DFT results

DD-r2SCANH run on InAlPAs [P3m1, #156], under an applied pressure of 1 GPa finished: theoretical minimum direct energy gap = 2.268 eV
HSE06 run on Pt6AuSb [Fm-3m, #225] finished: lowest optical-branch frequency at the BZ center (negative for an imaginary mode) = -25.28 cm^-1
r2SCAN run on In2SnS5 [P1, #1] finished: electron effective mass m* = 0.30 mₑ
rVV10 run on AuNO2F6 [P2/m, #10] finished: electron effective mass m* = 2.05 mₑ
LDA+SOC run on ZrPt2SSe5 [P3m1], +0.75% uniaxial strain along [0001] finished: theoretical band-gap energy = 0.00 eV
PBEsol run on Hf3VP4 [P3m1, #156] finished: lowest optical-branch frequency at the BZ center (negative for an imaginary mode) = 91.17 cm^-1
HSE06 run on A15 tungsten, +0.75% isotropic strain within the (001) plane finished: atomic volume = 16.2 Å³ per atom [experiment: unstrained W (Pm-3n): volume 16.42 Å³/atom (diffraction)]
r2SCAN+SOC run on Mg2NbCu3 [P4/mmm, #123] finished: atomic volume = 15.0 Å³ per atom